Calculated properties

Task: estimate the PBE+U result for KSrCrO3 (Cmce).
Answer: mean atomic volume 16.8 Å³/atom

Task: estimate the PW91 result for t-hafnium oxide (-3% biaxial strain in the (001) plane).
Answer: mean atomic volume 10.8 Å³/atom
Measurements on unstrained HfO2 (P21/c) find a volume of 11.53 Å³/atom (diffraction).

Q: What does CHGNet 0.3.0 (machine-learned potential) give for V3S4 (P63/m) (+0.8% uniaxial strain along [11-20])?
A: The mean atomic volume is 16.7 Å³/atom.
Experimentally, unstrained V3S4 (P63/m) has a volume of 16.99 Å³/atom (295 K, diffraction).

Task: estimate the PET-OMAD-S (machine-learned potential) result for Hf3Zr3Al6C10 (P3m1) (+1.5% biaxial strain in the (11-20) plane).
Answer: mean atomic volume 12.1 Å³/atom

Q: What does WC give for AlB2-type hafnium diboride (#191)?
A: The mean atomic volume is 9.8 Å³/atom.
In the lab, it shows a volume of 9.90 Å³/atom (diffraction).

Q: What does DFT (PBEsol) give for Nb2W2Mo (#12) (-1% biaxial strain in the (001) plane)?
A: The mean atomic volume is 16.1 Å³/atom.

Q: What does DFT (PBE) give for PtPdSi2 (#9)?
A: The mean atomic volume is 15.2 Å³/atom.

Q: What does DFT-LDA give for LaAgSTe (#14) (-0.8% biaxial strain in the (010) plane)?
A: The mean atomic volume is 23.8 Å³/atom.

Q: What does rev-vdW-DF2 give for RbZn4As3 (#123) (-0.8% uniaxial strain along [110])?
A: The mean atomic volume is 22.8 Å³/atom.
In the lab, unstrained RbZn4As3 (P4/mmm) shows a volume of 22.52 Å³/atom (200 K, diffraction).

Task: estimate the rigid-ion Morse (force field) result for SrAl2TiO6 (#155) (at 7.5 GPa).
Answer: mean atomic volume 10.1 Å³/atom

Q: What does DFT (PBE) give for LiLaCdP2 (#47) (at 2.5 GPa)?
A: The mean atomic volume is 19.5 Å³/atom.

Task: estimate the AM05 result for Ga5P4As (I-4m2).
Answer: mean atomic volume 21.0 Å³/atom